Experiment gives unstrained CdAl2S4 (I-4) a volume of 22.82 Å³/atom (diffraction). thiogallate-type CdAl$_2$S$_4$ (+1.2% biaxial strain in the (110) plane) was studied in r²SCAN, where its cell volume per atom equals 23.1 Å³/atom. Within r2SCAN+D3(BJ), Be4I5Br3 [P1] (at 0.5 GPa) is found to have a cell volume per atom of 30.5 Å³/atom.